Cu(CO)(HSO4) (P21/c): theory against experiment

Volume
- expt.: 14.00 Å³/atom (diffraction)
- calculated, r2SCAN+rVV10: 12.6 Å³/atom